DFT results

TiNbGe<sub>4</sub> (space group F222, no. 22) / r2SCAN meta-GGA / volume 16 Å³/atom
WHf<sub>3</sub>O<sub>8</sub> (space group Cmmm, no. 65) / PET-OMat-S (machine-learned potential) / lowest optical phonon at the zone centre (negative if imaginary) -318.7 cm⁻¹
4H-SrMnO<sub>3</sub> (space group P6<sub>3</sub>/mmc, no. 194) / DFT (PBEsol) (remark: not the ground state) / net moment 0.6 μB/atom
ZrNb<sub>7</sub> (space group P2/m, no. 10), (100)-plane biaxial strain: -2.25% / DFT (PBEsol) / longest distance from Nb to its first shell of neighbours 3.349 Å / strain normal to the (100) plane 3.508 %
Sr<sub>2</sub>RuTiO<sub>6</sub> (space group P4/mmm, no. 123), pressurized to 8 GPa / DFT (PBE) (remark: doubtful) / spin polarisation near the Fermi level 20.90 % / largest spin moment on one atom 0.453 μB
La<sub>2</sub>YAlO<sub>6</sub> (space group P3m1, no. 156) / DFT (PBE) / volume 14 Å³/atom
Pb<sub>2</sub>SSe (space group Imma, no. 74) / PET-MAD-S 1.6 (machine-learned potential) / volume 28 Å³/atom
GeHf<sub>3</sub>O<sub>8</sub> (space group P2/m, no. 10) / PBEsol+U / mean electron mass 0.52 m_e
SnHgSeTe (space group Pmm2, no. 25), uniaxial strain ∥ [010]: +1.5% / PBE+D3(BJ) / density of states within about 0.2 eV of the Fermi level 0.242 states/eV per atom / mean Fermi velocity 7.094 10⁵ m/s / energy relative to the unstrained cell 1.457 meV/atom / uniaxial stress, positive in tension 1.172 GPa
Al<sub>3</sub>AsSb<sub>2</sub> (space group P-4m2, no. 115) / DFT (PBE) / hole mass (harmonic mean over directions) 0.172 m_e / shear modulus (Hill average) 31.69 GPa / Young's modulus (Hill average) 79.58 GPa / elastic constant C11 102.5 GPa / elastic constant C12 21.29 GPa
Ti7Cu3Al4 (space group P4mm), -2% biaxial strain in the (001) plane / DFT (PBE) / volume 15 Å³/atom
ScAlP<sub>2</sub> (space group P4/mmm, no. 123) / DFT (PBEsol) / density 3.212 g/cm³ / mean distance to the nearest neighbour 2.568 Å / lattice constant a 3.631 Å / lattice constant c 5.249 Å / mean distance from the P site to its 6 nearest neighbours 2.587 Å
SnBi<sub>2</sub>Te<sub>4</sub> (space group I-4m2, no. 119), pressurized to 2 GPa / DFT (PBE) / volume 34 Å³/atom
Mg<sub>6</sub>SnSb (space group Amm2, no. 38) / DFT (PBEsol) / density 3.491 g/cm³ / mean distance to the nearest neighbour 3.054 Å / lattice constant a 5.270 Å / lattice constant b 6.128 Å / lattice constant c 11.38 Å / mean distance from the Sb site to its 8 nearest neighbours 3.068 Å
Al<sub>3</sub>NP<sub>2</sub> (space group P3m1, no. 156), (0001)-plane biaxial strain: +3% / GW (G₀W₀@LDA) / calculated smallest direct gap 0.853 eV
LaNbC<sub>2</sub> (space group P4/mmm, no. 123) / DFT-LDA / calculated band gap 0.0 eV
InNbO<sub>4</sub> (space group Cmc2<sub>1</sub>, no. 36) / SevenNet-0 (machine-learned potential) / volume 14 Å³/atom; vs lab value: InNbO4 (P2/c): volume 11.96 Å³/atom (diffraction)
VMnNiGe (space group F-43m, no. 216), pressurized to 16 GPa / DFT (PBE) / net moment 0.4 μB/atom
Tl<sub>2</sub>ClI (space group Amm2, no. 38) / r²SCAN+rVV10 / hole mass (harmonic mean over directions) 0.378 m_e
Hf2Au (space group I4/mmm) / DFT (PBEsol) / volume 20 Å³/atom; vs lab value: volume 20.19 Å³/atom (diffraction)
CeMg2Si2-type BaPd<sub>2</sub>As<sub>2</sub> / DFT (PBEsol) / energy of formation -0.8 eV/atom
GaAl<sub>2</sub>As<sub>2</sub>Sb (space group P3m1, no. 156) / r²SCAN+D4 / hole mass (harmonic mean over directions) 0.198 m_e
CoSe (space group P6<sub>3</sub>/mmc, no. 194), uniaxial strain ∥ [0001]: -1.2% / DFT (PBE) / density of states within about 0.2 eV of the Fermi level 0.897 states/eV per atom
CrMoN<sub>2</sub> (space group P-3m1, no. 164), (0001)-plane biaxial strain: +2% / PW91 / density of states within about 0.2 eV of the Fermi level 0.681 states/eV per atom / mean Fermi velocity 4.242 10⁵ m/s
In<sub>5</sub>Al<sub>3</sub>P<sub>4</sub>As<sub>4</sub> (space group Cm, no. 8) / SevenNet-l3i5+D3(BJ) (machine-learned potential) (remark: without LO-TO splitting) / top optical phonon 401 cm-1
2H-SiGe / r2SCAN meta-GGA / energy relative to the Cm structure 2.11 meV/atom
Bi<sub>2</sub>Te<sub>3</sub>, two-dimensional crystal / DFT (PBE) / electron affinity 4.5 eV
WMo<sub>3</sub>S<sub>8</sub> (space group Pmm2, no. 25), (010) in-plane biaxial strain of +3%, no out-of-plane cell relaxation / PBE+D3(BJ) / energy relative to the unstrained cell 25.89 meV/atom / mean in-plane stress, positive in tension 7.764 GPa
La2TiFeO6 (space group P4/mmm) / SCAN / density of states within about 0.2 eV of the Fermi level 0.275 states/eV per atom / spin polarisation near the Fermi level -46.03 %
TiNb<sub>3</sub>O<sub>8</sub> (space group Immm, no. 71) / r2SCAN meta-GGA / volume 11 Å³/atom
Ga3AlPAs3 (space group Cm) / DFT (PBE) / mean electron mass 0.05 m_e
AlIn<sub>2</sub>GaN<sub>4</sub> (space group Cm, no. 8), shear strain of +0.75% between the [010] and [100] directions / PBE0@PBE / calculated smallest direct gap 2.326 eV